Computed values

Calculations on hexagonal NiFe (P-6m2, #187) with EAM (force field) yield an atomic volume of 11.3 Å³/atom. Experimentally, NiFe (P4/mmm) has a volume of 11.49 Å³/atom (diffraction).
With r²SCAN, we obtain for trigonal HfSi<sub>2</sub>C<sub>3</sub> (P3m1, #156) an atomic volume of 12.1 Å³/atom.